CrZrTe4 (P2/m)
functional: r2SCAN+rVV10
energy of formation: -0.68 eV per atom

TbPt4Ag (Cmmm)
functional: r2SCAN meta-GGA
shear modulus: 60 GPa
Young's modulus: 161 GPa

shandite-type Rh3Tl2S2
functional: r2SCAN meta-GGA
volume: 18.8 Å³ per atom

In24VAs7O56 (C2)
functional: HSE06 hybrid DFT
calculated band gap with spin-orbit coupling: 2.69 eV

Sb8Te3 (R-3m)
functional: r2SCAN+rVV10
volume: 31.6 Å³ per atom

Ge3Si13 (P1), (101) surface
functional: r2SCAN meta-GGA
remark: may be polar
surface energy: 1.56 J/m²

Ti3InO (Pm-3m), (100) surface
functional: r2SCAN meta-GGA
surface energy: 1.50 J/m²

Y5Ge2O12(11-2) (C2/m)
functional: r2SCAN meta-GGA
remark: on (11−2), next to O
energy of H2's fragments side by side in r2SCAN: -3.30 eV

Y2AgHg (Fm-3m)
functional: r2SCAN meta-GGA
bulk modulus: 74 GPa

Ra3Ga2O6 (I4/mmm)
functional: r2SCAN meta-GGA
bulk modulus: 96 GPa

strontium pyrotantalate (Cmcm)
functional: r2SCAN meta-GGA
volume: 14.0 Å³ per atom
observed: Sr2Ta2O7 (Cmc21): volume = 13.84 Å³/atom (diffraction)

Y4In2O (P2_1/m)
functional: r2SCAN+rVV10
remark: the magnetic order is undecided
largest atomic moment: 0.04 μB
magnetisation: 0.02 T
size of the spin polarisation at Fermi level: 32 %

BaWTeO5F2 (P2_1/c)
functional: r2SCAN meta-GGA
density: 6.17 g/cm³
energy above competing phases: -13 meV/atom
cohesive energy: 5.34 eV/atom

HoNiSi2 (Cmcm)
functional: r2SCAN meta-GGA
density: 7.31 g/cm³
energy above competing phases: -28 meV/atom
states at Fermi level: 0.33 per eV per atom

pyrochlore gadolinium hafnate(110)
functional: PET-MAD, on structures that it relaxed and DFT didn't
remark: on (110), with the saddle 1.04 eV below the gas
barrier to splitting gaseous H2O by a learned potential, which relaxed the structures: 0.00 eV

MgIn2SnO6 (R3)
functional: r2SCAN meta-GGA
bulk modulus: 165 GPa

Co3SnB (Pm-3m)
functional: r2SCAN meta-GGA
density: 8.87 g/cm³
energy above competing phases: 136 meV/atom
cohesive energy: 4.71 eV/atom
states at Fermi level: 0.39 per eV per atom

InGeTe3(0001) (P-31m)
functional: r2SCAN+rVV10
surface energy: 0.14 J/m²

eulytine (bismuth orthosilicate)
functional: a fit to the RPA's screening (on r2SCAN's bands)
inverse range of the screening: 1.31 Å⁻¹

LaRuGe (P4/nmm)
functional: r2SCAN+rVV10
energy of formation: -0.74 eV per atom

orthorhombic silver indium disulfide, interstitial Cu (Cu(i))
functional: a hydrogen-like model (on r2SCAN's band mass)
remark: a hydrogen-like estimate
defect's donor level by DD-RSH-CAM, below the conduction-band bottom: 0.02 eV
defect's deepest level by DD-RSH-CAM, from the nearer band edge: 0.02 eV

MgCd24Be7Se32 (P-43m)
functional: r2SCAN+rVV10
energy of formation: -0.76 eV per atom

Mn4Fe3Al (Pmmm)
functional: r2SCAN meta-GGA
shear modulus: 64 GPa
Young's modulus: 158 GPa

NaCu6In6 (Immm)
functional: r2SCAN meta-GGA
shear modulus: 33 GPa
Young's modulus: 87 GPa

LuSnSbO6 (P312)
functional: r2SCAN meta-GGA
shear modulus: 83 GPa
Young's modulus: 214 GPa

Mg5ZnO6 (C2/m), atoms: as cut
functional: G₀W₀@r2SCAN
calculated band gap by G0W0: 6.78 eV

Ba4Sr3Zn (P4/mmm)
functional: r2SCAN+rVV10
largest atomic moment: 0.14 μB
magnetisation: 0.01 T
size of the spin polarisation at Fermi level: 0.00 %
lead of parallel spins over the best other order: 190 meV per magnetic atom

Mg2Cd3TeS4(101) (I-4m2)
functional: r2SCAN meta-GGA
remark: may be polar
surface energy: 0.53 J/m²

Ba8Nb7O24 (P3m1)
functional: r2SCAN meta-GGA
energy of formation: -3.14 eV per atom

In4SeS5 (Imma)
functional: r2SCAN meta-GGA
energy of formation: -0.76 eV per atom

Zr6C5H (C2/m), non-spin-polarized
functional: r2SCAN meta-GGA
calculated band gap: 0.00 eV

xenotime yttrium(III) phosphate
functional: HSE06 hybrid DFT
calculated least direct gap: 8.05 eV
density: 4.25 g/cm³
energy above competing phases: -173 meV/atom
observed: optical gap = 8.55 eV (powder, 7 K, exciton peak in VUV luminescence excitation spectrum), density = 4.31 g/cm³